DFT results

Q: What does a hybrid's calculation of manganese's light (HSE06 ΔSCF on r²SCAN+U's structure, scaled to measurement) give for CdP2O6 (C2/c)?
A: The energy of Mn²⁺'s emission is 2.25 eV.